(N2H6)(C2O2N8) (P-1): calculated and measured properties

Volume
- calculated, PET-OMat-S+D3(BJ) (machine-learned potential): 9.142 Å³/atom
- calculated, PBEsol+D3: 8.299 Å³/atom
- calculated, rVV10: 8.793 Å³/atom
- calculated, HSE06+D3: 9.047 Å³/atom
- calculated, r2SCAN+D4: 8.76 Å³/atom
- calculated, HSE06+D3(BJ): 9.148 Å³/atom
- calculated, vdW-DF3-opt2: 8.617 Å³/atom
- calculated, r2SCAN+D3(BJ): 8.692 Å³/atom
- calculated, r2SCAN+rVV10: 8.51 Å³/atom
- measured: 8.77 Å³/atom (298 K, diffraction)

Formation energy
- calculated, r2SCAN+D3(BJ): 0.043 eV/atom
- calculated, PBEsol+D3: -0.335 eV/atom
- calculated, r2SCAN+rVV10: 0.038 eV/atom
- calculated, rVV10: 0.047 eV/atom
- measured: 425.7 kJ/mol, or 0.2206 eV/atom (formation enthalpy, oxygen bomb combustion calorimetry)